Simulation summary

ordered Ba2.25Ca0.75LaSb3 (R3) by r2SCAN+rVV10 => V/N 36.9 Å3/atom
Ti2BeAlB (Amm2) by DFT (r2SCAN) => V/N 12.2 Å3/atom
Ba3H2Cl4 (P21/m) by r2SCAN+rVV10 => V/N 26.9 Å3/atom
Ca3YBC5 (Pm) by DFT (r2SCAN) => V/N 14.7 Å3/atom
MgPtSn (P63mc) by DFT (r2SCAN) => V/N 20.0 Å3/atom
KN3 (Pa-3) by r2SCAN+rVV10 => V/N 18.6 Å3/atom [expt.: KN3 (I4/mcm): volume 16.62 Å³/atom (diffraction)]
Ba3LuSb2O9 (I4/mmm) by DFT (r2SCAN) => V/N 14.8 Å3/atom
BaTe3 (P-421m) by r2SCAN+rVV10 => V/N 35.0 Å3/atom
HfZrO4 (P21/c) by DFT (r2SCAN) => V/N 12.7 Å3/atom
Lu2PS (P4/mmm) by DFT (r2SCAN) => V/N 20.1 Å3/atom
PbTiO3 (Amm2) by hybrid DFT (HSE06) => V/N 12.6 Å3/atom [expt.: PbTiO3 (P4mm): volume 12.68 Å³/atom (298 K, diffraction)]
Sr3PbS4 (Pm-3m) by hybrid DFT (HSE06) => V/N 27.1 Å3/atom
Lu3GaZr2F20 (P1) by DFT (r2SCAN) => V/N 16.6 Å3/atom
Li2RuSi (R-3m) by DFT (r2SCAN) => V/N 13.0 Å3/atom
CaTeI (P21/c) by r2SCAN+rVV10 => V/N 32.8 Å3/atom
InTeCl (P3m1) by HSE06+D3 => V/N 34.2 Å3/atom
LaSi (Cmcm) by DFT (r2SCAN) => V/N 25.9 Å3/atom [expt.: LaSi (Pnma): volume 25.16 Å³/atom (diffraction)]
KNbS3 (Cmc21) by DFT (r2SCAN) => V/N 27.9 Å3/atom
Cs4HgC16 (P-3m1) by DFT (PBEsol) => V/N 21.7 Å3/atom
CsAsO2 (P21) by r2SCAN+rVV10 => V/N 23.2 Å3/atom
Hf2SnN MAX phase (P63/mmc) by DFT (r2SCAN) => V/N 16.6 Å3/atom
TlGaNH (P3m1), nonmagnetic calculation by HSE06+D3 => V/N 15.6 Å3/atom
Li3CdZn2Sb3 (Imm2) by DFT (r2SCAN) => V/N 22.4 Å3/atom
LiCdGaF6 (P-31c) by DFT (r2SCAN) => V/N 11.8 Å3/atom
BaMg2IrH8 (R-3m) by r2SCAN+rVV10 => V/N 10.8 Å3/atom
ReAl3 (Immm) by DFT (r2SCAN) => V/N 14.5 Å3/atom
BaPtAg3 (I4mm) by DFT (r2SCAN) => V/N 23.3 Å3/atom
Cs2CaGeBr6 (R-3) by r2SCAN+rVV10 => V/N 35.0 Å3/atom
KSbS2 (P21/c) by r2SCAN+rVV10 => V/N 29.8 Å3/atom
Te2Se (P3m1) by optB86b-vdW => V/N 29.3 Å3/atom
Dy4Ge3Se3S9 (R3c) by DFT (r2SCAN) => V/N 22.2 Å3/atom
LiZnSiPN4 (Pc) by r2SCAN+rVV10 => V/N 9.7 Å3/atom